Computed values

Compound, Symmetry, Case, Method, Remark, Result, experiment
O9 Pb3 Sn1 Ti2, No. 8, -, r²SCAN, -, m_h* (harmonic average over directions) 0.666 m_0, -
Al5 Cu5 Ru2, No. 146, +2% biaxial strain parallel to (0001), AM05, -, calculated energy gap 0.0 eV, -
ScAlN2, R-3m, +2% biaxial strain in the (11-20) plane, vdW-DF-cx, without LO-TO splitting, highest optical phonon frequency at Γ 655 1/cm, -
Ru2Cu, P4/mmm, -, PBE, -, D(E) averaged from about 0.2 eV below to about 0.2 eV above E_F 1.526 states/eV per atom; average v_F 3.730 10⁵ m/s, -
AuO2F6, P-1, -, rev-vdW-DF2, -, D(E) averaged from about 0.2 eV below to about 0.2 eV above E_F 0.996 states/eV per atom, -
Ag3 P1 S3, No. 161, -, PBE, -, heat of formation -0.1 eV atom⁻¹, -
TiWO5, Pmn21, -0.5% biaxial strain in the (010) plane, PBE, -, ΔE vs. the undeformed cell 0.748 meV atom⁻¹; direction-averaged in-plane stress σ_ip (positive for tension) -1.797 GPa, -
Mo2 S2 Se1 Te1, No. 156, +1% biaxial strain parallel to (0001), rVV10, without LO-TO splitting, highest optical phonon frequency at Γ 402 1/cm, -
La2 O6 Ru1 V1, No. 123, at 7.5 gigapascals, PBE, doubtful, D(E) averaged from about 0.2 eV below to about 0.2 eV above E_F 0.502 states/eV per atom; highest spin magnetic moment among all atomic sites 1.250 μ_B, -
beta-NaFeO2-type magnesium silicon nitride, -, +2% biaxial strain parallel to (010), PBEsol, -, length of lattice vector a 5.382 Å; unit-cell edge length b 6.366 Å; cell parameter along the c axis 5.094 Å; density 3.060 g/cm3; average distance from each atom to its closest neighbor 1.836 Å; minimum first-shell coordination distance d_min of Mg 2.081 Å, "MgSiN2 (Pna21): a = 5.282, b = 6.459, c = 4.986 Å (293 K, powder XRD, on the paper's own axes); unstrained MgSiN2 (Pna21): density 3140 kg/m³ (ceramic, 300 K)"
AlBN2, P3m1, at 10 GPa, GW (G0W0@PBE), -, calculated energy gap 5.4 eV, -
Cd1 Hg1 Se2, No. 156, -, HSE06, -, "calculated direct gap E_g,dir 0.508 eV", -
rock-salt sodium fluoride, No. 225, +1% axial strain in the [110] direction, MACE-MPA-0 (machine-learned potential), -, "ΔE vs. the undeformed cell 0.277 meV atom⁻¹; uniaxial stress (+ tensile, − compressive) 0.673 GPa", -
C14 YOs2, -, -1.5% biaxial strain parallel to (0001), LDA, -, D(E) averaged from about 0.4 eV below to about 0.4 eV above E_F 0.822 states/eV per atom; direction-averaged in-plane stress σ_ip (positive for tension) -5.901 GPa, -
Ge3 Sn1, No. 186, -1.5% axial strain in the [0001] direction, PBE, -, average volume per atom 27 Å³ per atom, -
C2 Pb1 Si2 Sn1, No. 156, -, rev-vdW-DF2, -, heat of formation 0.1 eV atom⁻¹, -
Fe3Pt2Ni5, C2/m, +3% biaxial strain in the (001) plane, EAM (force field), -, average volume per atom 12 Å³ per atom, -
FeB-type titanium monosilicide, No. 62, at 6 gigapascals, PET-OMat-S (machine-learned potential), -, average volume per atom 14 Å³ per atom, -
paramelaconite (Cu4O3), -, -4.5% biaxial strain parallel to (001), PBE, -, D(E) averaged from about 0.4 eV below to about 0.4 eV above E_F 0.443 states/eV per atom; DOS spin polarization near E_F 5.29 %; highest spin magnetic moment among all atomic sites 0.287 μ_B; ΔE vs. the undeformed cell 19.21 meV atom⁻¹; direction-averaged in-plane stress σ_ip (positive for tension) -5.401 GPa, "unstrained Cu4O3 (I41/amd): ordered moment 0.46 μB (single crystal, for Cu, single-crystal neutron diffraction)"
PdNiGe2, P21/m, -, PBEsol, -, D(E) averaged from about 0.2 eV below to about 0.2 eV above E_F 0.320 states/eV per atom, -
Sr2HfTiO6, P4/mmm, +0.5% uniaxial strain along [100], PET-OMat-S (machine-learned potential), -, "ΔE vs. the undeformed cell 0.266 meV atom⁻¹; uniaxial stress (+ tensile, − compressive) 1.254 GPa", -
chalcopyrite silver selenogallate, -, at 1.5 gigapascals, PBEsol, -, average volume per atom 24 Å³ per atom, AgGaSe2 (I-42d) at ambient pressure: volume 24.26 Å³/atom (diffraction)
R8 elemental tin, -, at 2.5 gigapascals, PBE, -, average volume per atom 30 Å³ per atom, "Sn (I41/amd) at ambient pressure: volume 27.06 Å³/atom (298 K, diffraction)"
Ce2BiO2, I4/mmm, +1.5% biaxial strain in the (100) plane, PBE, -, D(E) averaged from about 0.2 eV below to about 0.2 eV above E_F 0.186 states/eV per atom; DOS spin polarization near E_F 4.53 %; highest spin magnetic moment among all atomic sites 1.029 μ_B, -